Simulation summary

Within revTPSS, vulcanite CuTe (Pmmn, orthorhombic) is found to have a longitudinal sound velocity of 2.64 km/s, a S-wave velocity VS of 1.58 km/s and a characteristic Debye temperature Θ of 178 K. Within LAK, W10O29 (P2/m) is found to have a net spin moment of 0.00 Bohr magnetons per atom. Zr2InC MAX phase was studied in PBE, where its atomic volume equals 18.5 Å³ per atom. spinel ZnCr2S4 (Fd-3m) was studied in PBE+D3 (remark: D3 may have made this false), where its atomic volume equals 17.7 Å³ per atom. In the lab, ZnCr2S4 (Fd-3m) shows a volume of 17.72 Å³/atom (diffraction). Within LDA, rocksalt ScN (Fm-3m, cubic) is found to have a ΔHf of -2.30 eV per atom. When it is measured, the formation enthalpy is -75 kcal/mol (298 K). Within PBEsol, antifluorite Li2O is found to have a G_iso of 71.2 GPa, an isotropic modulus of elasticity E of 166 GPa, a Poisson's ratio (polycrystalline average) of 0.166, an elastic stiffness coefficient c11 of 209 GPa, an elastic stiffness coefficient c12 of 19.8 GPa and an elastic stiffness coefficient c13 of 19.8 GPa. In the lab, it shows a Young's modulus of 140 GPa (ceramic), a C11 of 202 GPa (300 K, inelastic neutron scattering) and a C12 of 21.5 GPa (300 K, inelastic neutron scattering). Within r²SCAN+rVV10, RhGe (Pnma) is found to have an atomic volume of 14.9 Å³ per atom. In the lab, RhGe (Pnma) shows a volume of 15.01 Å³/atom (diffraction). Within r2SCAN, B3 Cs1 Ge1 O7 (Pna2_1, orthorhombic) is found to have an energy of cohesion of 5.99 eV per atom. Cd1 Te1 was studied in r2SCAN, where its ΔHf equals -0.57 eV per atom. Experimentally, it has a formation enthalpy of -23.5 kcal/mol (298 K). CdI2-type ZrSe2 was studied in revPBE+D3, where its atomic volume equals 23.4 Å³ per atom. Co1 Li3 Mn1 Ni1 O6 (C2, monoclinic) was studied in RPBE (remark: in its own antiferromagnetic order), where its net spin moment equals 0.00 Bohr magnetons per atom. Ni1 P1 S3 (C2/m, monoclinic) was studied in revPBE (remark: it relaxed far from the starting structure), where its spin contribution to the Ni magnetic moment equals 1.20 μ_B. When it is measured, the ordered moment is 1.05 μB (monoclinic layered honeycomb, for Ni, quoted from earlier experiment). CsCl-type CsBr was studied in optB86b-vdW, where its atomic volume equals 38.7 Å³ per atom. Within SCAN, hemimorphite (Zn4Si2O7(OH)2·H2O) is found to have a lattice parameter along the a axis of 8.395 Å, a cell parameter along the b axis of 10.707 Å and a unit-cell parameter c of 5.075 Å. Measurements on Zn4Si2O7(OH)2·H2O (Imm2) find a = 8.388, b = 10.718, c = 5.131 Å (diffraction, on the paper's own axes). ottemannite Sn2S3 (Pnma) was studied in r²SCANh, where its ΔHf equals -0.49 eV per atom. Experiment gives it a formation enthalpy of -254.5 kJ/mol (powder, 298 K, Knudsen effusion mass loss). Within BLYP, cubic GeTe is found to have a lattice parameter along the a axis of 6.203 Å. In experiments on it, a = 6.01 Å (β, rock-salt, high-temperature phase, stable above 630-700 K). Na1 O4 V2 (C2/c, monoclinic) was studied in r2SCAN, where its lattice parameter along the a axis equals 11.742 Å, its cell parameter along the b axis equals 5.760 Å, its unit-cell parameter c equals 5.066 Å and its lattice parameter β equals 107.33 deg. Within HSE06, Bi1 Cl6 Cs2 Na1 (Fm-3m, cubic) is found to have a ΔHf of -1.72 eV per atom. rocksalt HfN was studied in PBE, where its compression modulus equals 265 GPa. In experiments on it, the bulk modulus is 260 GPa. Na2 O1 Sb2 Ti2 (I4/mmm, tetragonal) was studied in revPBE+D3, where its lattice parameter along the a axis equals 4.097 Å and its unit-cell parameter c equals 16.016 Å. In the lab, it shows a = 4.144, c = 16.561 Å (anti-K2NiF4 type). zincblende BeSe was studied in HSEsol, where its lattice parameter along the a axis equals 5.119 Å. When BeSe (F-43m) is measured, a = 5.11 Å (zincblende). Co2 Fe1 Ga1 (Fm-3m, cubic) was studied in rVV10, where its lattice parameter along the a axis equals 5.746 Å. As measured, it has a = 5.737 Å (L2_1). Within PBE, delta-YH2 is found to have an atomic volume of 11.8 Å³ per atom. When it is measured, the volume is 11.71 Å³/atom (diffraction). marcasite-type FeSe2 (Pnnm) was studied in r²SCAN+D3, where its elastic stiffness coefficient c33 equals 255 GPa, its elastic stiffness coefficient c44 equals 80.9 GPa and its elastic stiffness coefficient c66 equals 123 GPa.